Simulation summary

formula & symmetry & system & functional & remark & result & experiment \\
\hline
LaNbO3 & Pm-3m & - & vdW-DF-cx & - & volume 13.4 Å³/atom & - \\
Hf3Nb3C2N4 & C2/m & C2/m order with 50% unlike pairs & r2SCAN & - & volume 11.4 Å³/atom & - \\
thiospinel CuTi2S4 & - & - & r2SCAN & - & lattice constant a 9.979 Å; density 3.844 g/cm³; mean distance to the nearest neighbour 2.301 Å; shortest distance from Cu to its first shell of neighbours 2.241 Å; longest distance from Cu to its first shell of neighbours 2.241 Å & a = 9.999 Å (cubic spinel, powder XRD) \\
monoclinic Ga2O3 & - & under biaxial strain of +3% in the (001) plane & PBEsol & - & calculated band gap 1.32 eV & unstrained Ga2O3 (C2/m): band gap = 4.85 eV (300 K) \\
double perovskite Ba2CaMoO6 & - & - & PBEsol & - & lattice constant a 8.344 Å; density 5.793 g/cm³; mean distance to the nearest neighbour 2.158 Å & a = 8.378 Å (cubic rock-salt-ordered double perovskite, 300 K, synchrotron X-ray and TOF neutron powder diffraction) \\
CdHgSn2S4 & P3m1 & - & PBE & - & density of states within about 0.2 eV of the Fermi level 0.194 states/eV per atom & - \\
Ba3SnO4 & - & sheet, +2% uniaxial strain along a shortest lattice vector, other dimensions held & HSE06@PBE & doubtful & ionization potential 4.21 eV & - \\
δ′-NbN & P6_3/mmc & under 20 GPa pressure & PBE & - & density of states within about 0.2 eV of the Fermi level 0.190 states/eV per atom; mean Fermi velocity 4.902 10⁵ m/s; Drude plasma energy (mean over directions) 3.542 eV; Drude plasma energy (in the basal plane) 3.314 eV; Drude plasma energy (along c) 3.958 eV; resistivity times mean free path, ρλ (mean over directions) 20.55 10⁻¹⁶ Ω m² & NbN (Fm-3m): plasma energy = 9.15 eV (film, Drude-Lorentz fit to a published dielectric function), plasma energy = 7.17 eV (film, 295 K, Drude-Lorentz fit to published optical spectra) \\
CrSe2 & P-3m1 & - & rev-vdW-DF2 & - & lattice constant a 3.486 Å; lattice constant c 5.640 Å; density 5.873 g/cm³; mean distance to the nearest neighbour 2.479 Å; shortest distance from Cr to another atom 2.479 Å & a = 3.399, c = 5.915 Å (octahedral coordination) \\
Nb2CN & Amm2 & - & WC & - & calculated band gap 0.00 eV & - \\
MnZnO2 & P3m1 & no spin & PBE & doubtful: it includes the strain energy of another functional's geometry & energy relative to the ferromagnetic start 1647 meV per Mn atom & - \\
chalcopyrite BeSiAs2 & - & - & SevenNet-l3i5 (machine-learned potential) & - & volume 19.4 Å³/atom & - \\